Computed values

We ran r2SCAN+D3(BJ) on Hf3TeS2H3Br3 (space group Cm) and found that its volume is 19 Å³/atom.
When MgY3C (space group Pm-3m) (+1% uniaxial strain parallel to [110]) is calculated with HSE06, the volume is 25 Å³/atom.
When In4SbPBi2 (space group I-4) is calculated with r2SCAN+rVV10, the volume is 34 Å³/atom.
We ran r²SCAN on α-PbO2-type tin(IV) oxide (space group Pbcn) (+0.8% (001) biaxial strain) and found that its volume is 12 Å³/atom. In experiments on unstrained SnO2 (P42/mnm), the volume is 11.91 Å³/atom (diffraction).
When TlCu2InCl6 (space group R-3) (at 1 GPa) is calculated with PBEsol, the volume is 26 Å³/atom.
When VCo3Al2 (space group P4/mmm) is calculated with r²SCAN, the volume is 12 Å³/atom.
We ran PBEsol on Ti3Mo2Pt (space group P4/mmm) (at 6 GPa) and found that its volume is 15 Å³/atom.
We ran MACE-MPA-0 (machine-learned potential) on ZrTi3N2 (space group Imma) and found that its volume is 13 Å³/atom.
We ran r²SCAN on CuAlSn2O6 (space group R3) and found that its volume is 11 Å³/atom.
We ran HSE06 on W2ZnS4 (space group Fd-3m) and found that its volume is 18 Å³/atom.
We ran r²SCAN on CaMnCr4Se8 (space group F-43m) and found that its volume is 23 Å³/atom.
When Li2ZnSnS2Se2 (space group C2) is calculated with MACE-MPA-0 (machine-learned potential), the volume is 23 Å³/atom.
We ran HSE06 on Cd2AsBr (space group I-42d) and found that its volume is 32 Å³/atom.
We ran PBEsol on As2Te5 (space group Fdd2) and found that its volume is 37 Å³/atom.
We ran r2SCAN+rVV10 on BaCo2GeP (space group I4mm) and found that its volume is 18 Å³/atom.
We ran HSE06 on TaAg2Cu3 (space group P4mm) (at 8 GPa) and found that its volume is 14 Å³/atom.
When zinc-blende CdSe (space group F-43m) is calculated with AFQMC, the volume is 28 Å³/atom. When CdSe (P63mc) is measured, the volume is 28.05 Å³/atom (diffraction).
We ran PET-OMAD-S+D3(BJ) (machine-learned potential) on ZrS2 (space group R-3m) (-1% biaxial strain in the (0001) plane) and found that its volume is 20 Å³/atom.
When Ta3N2 (space group R-3c) is calculated with rSCAN, the volume is 12 Å³/atom.
When SiC (space group Imm2) (+1.6% biaxial strain in the (100) plane) is calculated with GFN1-xTB (tight binding), the volume is 12 Å³/atom. In experiments on unstrained SiC (R3m), the volume is 10.34 Å³/atom (diffraction).
We ran rVV10 on SnS2 (space group R-3m) (+0.8% biaxial strain in the (0001) plane) and found that its volume is 24 Å³/atom.
When SrNiZnGa (space group R3m) is calculated with BEEF-vdW, the volume is 22 Å³/atom.
When CaAlSi (space group I4_1md) is calculated with vdW-DF-cx, the volume is 22 Å³/atom.
We ran PBEsol on CdHgZn4Te6 (space group P3m1) and found that its volume is 30 Å³/atom.